First-principles data

Task: estimate the r2SCAN result for Pb3Sn2SeTe4 (I4mm).
Answer: calculated smallest direct gap 0.465 eV

Task: estimate the PBE0 result for Al3B2As5 (Imm2, #44) ((100)-plane biaxial strain: +1.5%).
Answer: calculated smallest direct gap 2.190 eV

Task: estimate the RS-DDH result for Zn4MgS3Te2 (Imm2, #44) (uniaxial strain ε = -2% along [100]).
Answer: calculated smallest direct gap 2.143 eV

Task: estimate the HSE06 result for SnSi3 (Imm2) (+0.8% uniaxial strain along [001]).
Answer: calculated smallest direct gap 0.727 eV, energy relative to the unstrained structure 0.644 meV atom⁻¹ and σ_uniaxial (tensile > 0) 1.110 GPa

Q: What does r2SCAN50 give for SnGe3S8 (P-4, #81) (lattice fixed to that of SnGe3Se8)?
A: The calculated smallest direct gap is 5.918 eV.

Task: estimate the AM05 result for Zn4CaSe4Te (Imm2, #44).
Answer: calculated smallest direct gap 1.083 eV

Task: estimate the PBEsol result for MgHgZn2S4 (magnesium mercury zinc sulfide) (R3m, #160).
Answer: calculated smallest direct gap 0.942 eV

Task: estimate the HISS+SOC result for NbSbP2O10 (P4mm, #99) ((001)-plane biaxial strain: +0.8%).
Answer: calculated smallest direct gap 4.223 eV

Q: What does DSH give for SrPdBi2O6 (strontium palladium bismuth oxide) (R3, #146)?
A: The calculated smallest direct gap is 2.834 eV.

Q: What does HSE06 give for Sr4GeS5 (I4, #79) (at 2 GPa)?
A: The calculated smallest direct gap is 3.418 eV.

Experiment gives unstrained Ca3GeO (Imma) a band gap of 0.8 eV (powder, diffuse reflectance).
Task: estimate the MS2 result for cubic inverse perovskite Ca3GeO (uniaxial strain ε = +0.75% along [001]).
Answer: calculated smallest direct gap 0.208 eV

Task: estimate the HSEsol result for CaMg3Se4 (Cm).
Answer: calculated smallest direct gap 3.417 eV

Experimentally, Al0.40In0.60N (alloy, P63mc) has an optical gap of 2.3 eV (film, 298 K, apparent gap, high residual carrier concentration, optical transmittance).
Task: estimate the HSE06 result for In3Al2N5 (indium aluminum nitride) (I-4m2, #119).
Answer: calculated smallest direct gap 1.527 eV

Q: What does DD-r2SCANH give for Ba4SbTe2Cl (I4/mmm, #139)?
A: The calculated smallest direct gap is 1.692 eV.

Q: What does HSE06 give for Ca3Al2Te6 (R3) (-2% biaxial strain in the (0001) plane)?
A: The calculated smallest direct gap is 1.800 eV.

Q: What does HSE06 give for CaMg3Ta2N6 (calcium magnesium tantalum nitride) (P1, #1) (lattice fixed to that of CaMg3As2N6)?
A: The calculated smallest direct gap is 4.251 eV.